Computed values

## ZnCd2Se3 (P3m1), -3% uniaxial strain along [0001], other dimensions held
RS-DDH results
theoretical minimum direct band gap: 1.758 eV
expt.: unstrained ZnCd2Se3 (alloy, P63mc): band gap = 1.99 eV (295 K, photoluminescence)

## YSO (Cmce)
BLYP results
theoretical minimum direct band gap: 1.969 eV

## In4GaP2As3 (R3m)
HISS results
theoretical minimum direct band gap: 0.957 eV

## NaPtO6I (P312)
DD-RSH-CAM results
theoretical minimum direct band gap: 5.641 eV

## AgRb2GaF6 (P-3m1)
HSE06 results
theoretical minimum direct band gap: 5.040 eV

## Na3HF2 (Immm), +1.6% uniaxial strain along [001], other dimensions held
evGW0@r2SCAN results
theoretical minimum direct band gap: 9.569 eV

## Pb2O3 (P21/c), at 16 GPa
HSE06 results
theoretical minimum direct band gap: 2.088 eV

## ZnIn3AsS4 (P1)
HISS results
theoretical minimum direct band gap: 2.658 eV
hole effective mass (harmonic mean over directions): 0.491 mₑ
modulus of rigidity (Hill average): 21.45 GPa
modulus of elasticity (Hill average): 53.10 GPa
VRH Poisson's ratio: 0.238
aggregate compressional wave velocity VP: 3.753 km/s

## Sr2ScNbO6 (Fm-3m)
PBEsol results
theoretical minimum direct band gap: 2.771 eV

## Li3SeO4F (P-43m)
WC results
theoretical minimum direct band gap: 4.438 eV

## CsCdP (P-6m2)
M11 results
theoretical minimum direct band gap: 4.801 eV

## BeCd3SeTe3 (Cm), on the lattice of BeZn3SeTe3
DD-PBE0 results
theoretical minimum direct band gap: 1.859 eV

## AgInTe2 (I-42m), +1% biaxial strain in the (110) plane, other dimensions held
evGW0@r2SCAN results
theoretical minimum direct band gap: 1.921 eV
expt.: unstrained AgInTe2 (I-42d): smallest direct gap = 1.12 eV (300 K, absorption)

## Rb2LaBiTe4 (P2/m), on the lattice of Cs2LaBiTe4
HISS results
theoretical minimum direct band gap: 2.327 eV

## Hf2TiSiO8 (I-4m2), at 6 GPa
HSE06 results
theoretical minimum direct band gap: 5.627 eV

## rock-salt GaN
HSE06 results
theoretical minimum direct band gap: 4.223 eV
expt.: GaN (wurtzite, P63mc): band gap = 3.42 eV (300 K)